{"formula": "2H-SiC", "sg": "No. 186", "case": "started as wurtzite", "xc": "GGA-PBE", "crystal density [g/cm³]": 3.174, "mean NN distance [Å]": 1.892, "cell length a [Å]": 3.091, "unit cell dimension c [Å]": 5.072, "minimum nearest-neighbour distance for Si [Å]": 1.892, "expt.": "density = 3.214 g/cm³ (2H, 293 K), a = 3.08 Å (2H, approximate value)"}
{"formula": "α-Ti", "case": "+0.5% uniaxial strain along [1-100]", "xc": "GGA-PBE", "cell length a [Å]": 2.948, "unit cell dimension c [Å]": 4.647, "crystal density [g/cm³]": 4.561, "mean NN distance [Å]": 2.875, "distance from titanium to the closest atom in its first coordination shell [Å]": 2.875, "longest Ti bond length in the first coordination shell [Å]": 2.948, "expt.": "unstrained Ti (P63/mmc): a = 2.951, c = 4.683 Å (polycrystal, X-ray diffraction); unstrained Ti (α, hexagonal close-packed, P63/mmc): density = 4.51 g/cm³ (298 K)"}